First-principles data

formula	space group	case	method	remark	result	experiment
aluminum tantalum oxide AlTaO₄	F-43m, #216	-	QSGW	-	computed smallest direct gap 8.916 eV	-
scandium gallium aluminum nitride ScGaAlN₃	P3m1, #156	-0.75% equibiaxial strain in (0001)	DSH	-	computed smallest direct gap 3.534 eV	-
mercury magnesium selenide HgMgSe₂	Pmc2₁, #26	+3.6% biaxial strain in (001), no Poisson relaxation	DFT-PBEsol	-	computed smallest direct gap 0.493 eV	-
rubidium yttrium gallium bromide Rb₂YGaBr₆	R-3, #148	-	DFT-PBEsol	-	computed smallest direct gap 3.009 eV	-
Ba₂SeTe	R-3m, #166	in the unit cell of Pb₂SeTe	r2SCANh	-	computed smallest direct gap 2.099 eV	-
CdPb₅S₂Se₄	P1, #1	-	DFT-r2SCAN	-	computed smallest direct gap 0.826 eV	-
SnGeO₂	P4/nmm, #129	ε = +2% along [100], all other strain components zero	rev-vdW-DF2	-	computed smallest direct gap 1.877 eV	-
zinc cadmium telluride ZnCd₃Te₄	I-42m, #121	-	DFT-HSE06	-	computed smallest direct gap 1.638 eV	-
AsNO	I212121	-	DFT-HSE06	-	computed smallest direct gap 4.634 eV	-
Li2LaYTe4	P2/m	-	HISS	-	computed smallest direct gap 1.893 eV	-
Sr2Zn3CdO6	C2	-	HISS+SOC	-	computed smallest direct gap 3.385 eV; shear modulus (Hill average) 49.83 GPa; Young's modulus (Hill average) 132.4 GPa; Poisson's ratio (Hill average) 0.329; longitudinal speed of sound in a polycrystal 5.591 km/s; transverse speed of sound in a polycrystal 2.824 km/s	-
Sr₃SiO₅	P-43m, #215	in the unit cell of Ba₃SiO₅	DFT-HSE06	-	computed smallest direct gap 4.107 eV	-
Hf2PtNiGe2	R3m	on the lattice of Ti2PtNiGe2	LDA (VWN)	-	computed smallest direct gap 1.316 eV	-
In4O4I3Br	Cm	-	rVV10	-	computed smallest direct gap 0.539 eV	-
AlPSiS	P3m1, #156	-	r2SCAN+D3(BJ)	-	computed smallest direct gap 2.323 eV	-
MgZn₆Se₆Te	R3m, #160	-	HISS	-	computed smallest direct gap 1.671 eV	-
Ga4SiO4	I-4	-	DFT-r2SCAN	-	computed smallest direct gap 1.837 eV	-
In₅P₃As₂	Imm2, #44	-	DFT-HSE06	-	computed smallest direct gap 0.909 eV	In5P3As2 (alloy, F-43m): band gap = 0.93 eV (film, 4 K, photoluminescence)
indium gallium arsenide InGa₂As₃	C222, #21	in the unit cell of InGa₂P₃	AM05	-	computed smallest direct gap 0.703 eV	-
CsZn₂BO₃Cl₂	R32, #155	-	evGW@r2SCAN	-	computed smallest direct gap 8.154 eV	-
PbHg₇SSe₇	P3m1, #156	-	r2SCAN+SOC	doubtful: the gap is so narrow that the bands may be crossed or inverted	computed smallest direct gap 0.019 eV	-
YBiO₂S	P3m1, #156	-	DFT-r2SCAN	-	computed smallest direct gap 3.245 eV	-
Mg₃SSe₂	Immm, #71	P = 5 GPa	DFT-r2SCAN	-	computed smallest direct gap 2.797 eV	-
AcSCl	F-43m, #216	-0.5% equibiaxial strain in (111)	DFT-HSE06	-	computed smallest direct gap 4.833 eV; energy relative to the unstrained cell 0.403 meV/atom; mean in-plane stress, positive in tension -0.377 GPa	-